crystal, space group, experiment, method, result
trigonal MgYAlPb2, P3m1, -, DFT (PBEsol), DOS near E_F (about ±0.2 eV) 0.215 states/eV per atom
Ga2Se2Te, I41md, volume 28.26 Å³/atom (diffraction), r2SCAN-L, mean atomic volume 29.0 Å³/atom
tetragonal Pt5AlGe, P4/mmm, -, r2SCAN meta-GGA, mean atomic volume 15.5 Å³/atom
tetragonal Cs2TlCl5, I4mm, -, DFT (PBEsol), formation enthalpy -1.45 eV/atom